Fe₄Ge₆La in I4̄2m, no. 121 was studied in r²SCAN, where its average Bader charge of La equals 1.47 e, its average Bader charge of Fe equals -0.03 e and its average Bader charge of Ge equals -0.23 e.
Within r²SCAN, AsP₅Sc₆ in C2/m, no. 12 is found to have a V/N of 19.1 Å3/atom.
KYS2 in R-3m was studied in HSE06, where its calculated band gap equals 3.28 eV. Experiment gives KYS2 (R-3m) an optical gap of 4.01 eV (at room temperature, from photoluminescence excitation spectra, on an Eu-doped single crystal).
K2CdZn2O4 in C2/m was studied in r2SCAN shifted to the HSE06 gap, where its calculated absorption onset relative to the band gap equals 0.64 eV, its optical absorption edge at 10 μm⁻¹ (direct transitions only) equals 3.83 eV, its 589 nm absorption coefficient due to k-conserving transitions equals 0.00 per μm and its η_max of an ideal 0.5 μm thick solar cell (direct transitions only) equals 3.0 %.
CrB-type GaLa in Cmcm, no. 63 was studied in r²SCAN, where its average Bader charge of La equals 1.25 e and its average Bader charge of Ga equals -1.25 e.
Ge₄In₆Tb₁₁ in I4/mmm, no. 139 was studied in r²SCAN, where its Ge 4s orbital occupancy per atom equals 1.4, its occupied Ge 4s band centre relative to E_F equals -8.15 eV, its Ge 4p orbital occupancy per atom equals 3.1 and its occupied Ge 4p band centre relative to E_F equals -1.90 eV.
Within r2SCAN + spin-orbit coupling, Cs3Ca2MgCl9 in P-3m1 is found to have a SOC-induced valence-band spin splitting of 0.00 meV, a coefficient α of the SOC-induced valence-band spin splitting of 0.00 eV Å, an energy separation of the spin-split conduction bands of 0.00 meV and a spin-splitting parameter α of the conduction band of 0.00 eV Å.
Au₂BaBiSb in P2₁/m, no. 11 was studied in r2SCAN+rVV10, where its average Bader charge of Ba equals 1.33 e, its average Bader charge of Au equals -0.74 e, its average Bader charge of Bi equals 0.10 e and its average Bader charge of Sb equals 0.05 e.
Within r2SCAN+rVV10 shifted to the HSE06 gap, C₁₄H₁₄CoN₂O₄ in P1̄, no. 2 is found to have an optical absorption edge at 1 μm⁻¹ (direct transitions only) of 3.03 eV, a calculated absorption onset relative to the band gap of 0.13 eV, an optical absorption edge at 10 μm⁻¹ (direct transitions only) of 3.11 eV, a 589 nm absorption coefficient due to k-conserving transitions of 0.00 per μm and a η_max of an ideal 0.5 μm thick solar cell (direct transitions only) of 4.1 %.
Within r²SCAN, CuO₈ScW₂ in P1̄, no. 2 is found to have a SOC-corrected cohesive energy of 6.21 eV atom⁻¹.
AlRu₂Si in P4/mmm, no. 123 was studied in r²SCAN (remark: metallic, and in good metals electrons carry most of the heat), where its B/G ratio equals 1.86, its longitudinal speed of sound equals 7.19 km s⁻¹, its shear sound velocity equals 4.03 km s⁻¹, its Debye sound velocity v_D equals 4.48 km s⁻¹, its characteristic Debye temperature Θ equals 572 K and its minimum phonon thermal conductivity equals 1.6 W/(m K).
Within r2SCAN+rVV10, K₂HgPt(CN)₆·2H₂O in P2₁/c, no. 14 is found to have an electron DOS effective mass of 1.7 m0, an effective density of states for electrons at T = 300 K of 5.6e+19 cm^-3, a ΔE to next CB of 0.34 eV, a hole eff. mass of 1.2 m0, a valence-band density-of-states effective mass of 2.7 m0 and a valence-band effective DOS at 300 K of 1.1e+20 cm^-3.
GeN₄Sr₄ in C2/c, no. 15 was studied in HSE06, where its calculated band gap equals 1.98 eV.
Within r2SCAN+rVV10, H₁₀O₈S in P4̄2₁c, no. 114 is found to have a H 1s orbital occupancy per atom of 0.4, an occupied H 1s band centre relative to the VBM of -7.13 eV, a S 3p orbital occupancy per atom of 1.2, an occupied S 3p band centre relative to the VBM of -5.57 eV, an O 2p orbital occupancy per atom of 4.9 and an occupied O 2p band centre relative to the VBM of -3.27 eV.
BaAg2InGe in Imm2 was studied in r²SCAN, where its CIE 1976 lightness equals 77, its CIELAB red-green coordinate a* equals -6, its b* equals -2 and its chroma C* equals 6.
Within HSE06, C₂CdO₆Rb₂ in R3̄m, no. 166 is found to have a calculated band gap of 4.67 eV.
La2IrPd3In2 in P3m1 was studied in r²SCAN, where its Pd 4d orbital occupancy per atom equals 9.3, its occupied Pd 4d band centre relative to E_F equals -3.06 eV, its In 5s orbital occupancy per atom equals 1.2, its occupied In 5s band centre relative to E_F equals -6.06 eV, its In 5p orbital occupancy per atom equals 2.0 and its occupied In 5p band centre relative to E_F equals -2.85 eV.
Within r2SCAN+rVV10, F₂HgINa in P2₁/m, no. 11 is found to have an electron DOS effective mass of 0.44 m0, an effective density of states for electrons at T = 300 K of 7.3e+18 cm^-3, a ΔE to next CB of 1.16 eV, a hole eff. mass of 1.7 m0, a valence-band density-of-states effective mass of 3.8 m0 and a valence-band effective DOS at 300 K of 1.9e+20 cm^-3.
Within r²SCAN, HfIn₃Pd₁₂ in P4/mmm, no. 123 is found to have a first-neighbor distance r(Hf–Pd) of 2.79 Å, a closest Pd–Pd contact distance of 2.79 Å and a first-neighbor distance r(Pd–In) of 2.81 Å.
Within r2SCAN shifted to the HSE06 gap, AlGd₃MnS₇ in P6₃, no. 173 is found to have a static refractive index n(0) of 2.49, an optical permittivity ε_opt of 6.19, an index of refraction at 589 nm of 2.63, a Δn(λ → ∞) of 0.024, a birefringence at a wavelength of 589 nm of 0.041 and a V-number of 12.
Within r²SCAN, HoNi2B2 in C2/c is found to have a ΔH_f of -0.62 eV atom⁻¹.
SnTe₅Y₆ in C2/m, no. 12 was studied in r2SCAN+rVV10, where its Y 4d orbital occupancy per atom equals 2.2, its Sn 5s orbital occupancy per atom equals 1.3, its occupied Sn 5s band centre relative to E_F equals -7.95 eV, its Sn 5p orbital occupancy per atom equals 3.3, its occupied Sn 5p band centre relative to E_F equals -2.22 eV and its Te 5s orbital occupancy per atom equals 1.6.
Within r2SCAN+rVV10, Rb₂LiCmCl₆ in Fm3̄m, no. 225 is found to have a mean Rb Bader volume of 29.6 Å^3, a mean Li Bader volume of 3.5 Å^3, a Bader basin volume averaged over Cm sites of 18.4 Å^3 and a mean Cl Bader volume of 32.9 Å^3.
Within r2SCAN+U, Ca2Cr2O7 in C2/m is found to have a first-neighbor distance r(Cr–O) of 1.68 Å and a first-neighbor distance r(Ca–O) of 2.33 Å.
Within r²SCAN, NiSiSb in P21/c is found to have a V_zz at the Ni nucleus of -1.26 ×10²¹ V/m², a nickel electric field gradient (EFG) asymmetry parameter of 0.54, a size of the Ni NMR quadrupolar coupling C_Q of 4.92 MHz, a highest nuclear quadrupole resonance frequency of nickel of 2.58 MHz, a V_zz at the Si nucleus of -5.24 ×10²¹ V/m² and a silicon electric field gradient (EFG) asymmetry parameter of 0.66.
Within r2SCAN + spin-orbit coupling, C₁₂H₁₇NO₅S in P1̄, no. 2 is found to have a SOC-induced valence-band spin splitting of 0.00 meV, a coefficient α of the SOC-induced valence-band spin splitting of 0.00 eV Å, an energy separation of the spin-split conduction bands of 0.00 meV and a spin-splitting parameter α of the conduction band of 0.00 eV Å.
Within r2SCAN+U, CoMgO₅P in P1̄, no. 2 is found to have a magnetic moment per atom of 0.00 μ_B/atom.
Within r²SCAN, In₅La₄Sr in P4/mmm, no. 123 is found to have a DOS at the Fermi level of 0.49 per eV per atom.
C₁₈H₄₂B₂₀ in P1̄, no. 2 was studied in r2SCAN+rVV10 shifted to the HSE06 gap, where its optical absorption edge at 1 μm⁻¹ (direct transitions only) equals 5.73 eV, its calculated absorption onset relative to the band gap equals 0.01 eV, its optical absorption edge at 10 μm⁻¹ (direct transitions only) equals 5.73 eV, its 589 nm absorption coefficient due to k-conserving transitions equals 0.00 per μm and its η_max of an ideal 0.5 μm thick solar cell (direct transitions only) equals 0.0 %.
LiNbO3-type LiO₃U was studied in r2SCAN+U, where its elastic shear modulus equals 59.6 GPa, its Young's modulus (Y) equals 147 GPa, its Poisson ratio (ν) equals 0.23, its ρ equals 7.60 g/cm3, its bulk modulus B equals 91.9 GPa and its A^U equals 0.53.
K₃O₄Tl₂ in C2/c, no. 15 was studied in r²SCAN, where its interband part of Im ε(ω) at a photon energy of 3 eV equals 1.8 and its interband part of Im ε(ω) at a photon energy of 5 eV equals 2.0.
CsO₆Pb₂Pu in R3, no. 146 was studied in r2SCAN shifted to the HSE06 gap, where its calculated absorption onset relative to the band gap equals 0.08 eV, its optical absorption edge at 10 μm⁻¹ (direct transitions only) equals 3.29 eV, its 589 nm absorption coefficient due to k-conserving transitions equals 0.00 per μm and its η_max of an ideal 0.5 μm thick solar cell (direct transitions only) equals 11.8 %.